Computed values

## fluorite-type PtSn$_{2}$ (311), 3.9 Å film
DFT (LDA) results
calculated electronic band gap: 0.00 eV

## Hf$_{8}$C$_{2}$N$_{3}$ (C2/m), $\mathrm{V_{Hf}}$[0] (next to 2 C and 2 N), 26-atom cell
optPBE-vdW results
DOS within ~0.4 eV of E$_{F}$: 0.488 states/eV per atom

## AgZn$_{2}$Ga (P4/mmm), $\mathrm{Cu_{Zn}}$, 1 in 16
DFT-PBEsol results
remark: doubtful
substitution energy: -0.18 eV

## K2NaAg3C6N6 (P-31m), B substituting for C, 1 in 12
DFT-r2SCAN results
net spin magnetization integrated over the cell: 1 Bohr magnetons
largest on-site spin moment: 0.092 Bohr magnetons

## Ge$_{2}$PtS$_{2}$Te$_{2}$ (C2/m), freestanding sheet, 1 layer
DFT-r2SCAN results
ionization energy: 6.05 eV

## cubic perovskite BaNbO$_{3}$ (Pm$\bar{3}$m), $\mathrm{Ti_{Nb}}$, 25% Ti
r2SCAN+SOC results
DOS within ~0.4 eV of E$_{F}$: 0.260 states/eV per atom

## Zr$_{3}$CuP (Cmcm)
DFT-PBEsol results
volume per atom: 19.0 A^3/atom

## WMo$_{3}$P$_{6}$As$_{2}$ (Cm), $\mathrm{Te_{P}}$ (site 2 of 6), 1 in 18
DFT-PBEsol results
DOS within ~0.4 eV of E$_{F}$: 0.200 states/eV per atom

## CaSnO$_{3}$ (calcium stannate) (R$\bar{3}$), $\mathrm{Se_{Sn}}$, 1 in 6
GW (G₀W₀@HSE06) results
calculated largest gap near E$_{F}$: 4.363 eV
calculated E$_{gap}$ (HOMO-LUMO): 4.363 eV
experiment: undoped CaSnO3 (R-3): band gap = 4.4 eV (powder, optical absorption)

## IrSnS4 (P2/m), sheet, 2 layers
r2SCAN-L results
electron affinity (EA): 5.24 eV

## Co$_{8}$Al (001) (I4/mmm), 7.0 Å film
DFT-HSE06 results
remark: doubtful: the cells may be in different spin or electronic states, so their differences needn't come from the stated change
electron work function: 4.15 eV

## ZrNbCGe (P$\bar{3}$m1), $\mathrm{Nb_{Ge}}$[0], 32-atom cell
DFT-r2SCAN results
DOS within ~0.4 eV of E$_{F}$: 0.424 states/eV per atom

## SrCaMgP$_{2}$, (110)-cut slab, about 8 Å thick (on the ordered crystal's own axes), with Cd for the outermost Ca
DFT-HSE06 results
calculated min. direct gap: 1.577 eV

## Bi4MoWO12 (Cm)
DFT (LDA) results
remark: doubtful: it includes the strain energy of another functional's geometry
E$_{f}$: -1.97 eV atom⁻¹

## Sr$_{2}$Cu$_{4}$Ga$_{3}$Sn (P$\bar{4}$m2), $\mathrm{V_{Cu}}$[0] (site 1 of 3), 30-atom cell, from the pure elements
DFT-r2SCAN results
formation energy E$_{f}$: 0.62 eV

## Sr2AuN (R-3m)
vdW-DF2 results
remark: doubtful
hole effective mass m$_{h}$* harmonically averaged over directions: 1.325 m0

## MgCd$_{2}$SSe$_{2}$ (Immm)
DFT-PBEsol results
K$_{0}$: 74 GPa

## AgAuPdSn (F-43m), (110) surface, 4.6 Å film
DFT-r2SCAN results
mean nearest-neighbor separation: 2.763 angstrom
geometric slab thickness excluding atomic radii: 2.802 angstrom
smallest interatomic separation: 2.738 angstrom

## ordered In0.2Ga0.2Al0.6N (Imm2, #44), neutral antisite gallium on the indium sublattice, supercell size: 50 atoms
DFT (LDA) results
calculated largest gap near E$_{F}$: 2.187 eV
calculated E$_{gap}$ (HOMO-LUMO): 2.187 eV

## VW$_{2}$Si$_{6}$ (C222)
mBEEF results
DOS within ~0.4 eV of E$_{F}$: 0.274 states/eV per atom

## Gd2Si2O7 (P21/c), (010) surface, 11.0 Å film
DFT-HSE06 results
total magnetic moment per atom: 1.27 μ_B/atom

## Cd$_{4}$HgSSe$_{4}$ (Imm2)
Stillinger-Weber (force field) results
remark: without LO-TO splitting
highest Γ-point phonon frequency: 352 cm⁻¹

## TaW$_{2}$Mo (110) (P4mm), 6.7 Å film
DFT-HSE06 results
electron work function: 4.82 eV

## ZrIrP (10$\bar{1}$0) (P$\bar{6}$2m), 11.0 Å film
r2SCAN+SOC results
calculated electronic band gap: 0.00 eV